Simulation summary

β-GaSe in P63/mmc by HSE06 => computed largest spacing between adjacent energy levels near the Fermi level 1.914 eV, computed occupied-unoccupied gap 1.914 eV; vs observed: band gap = 2.0 eV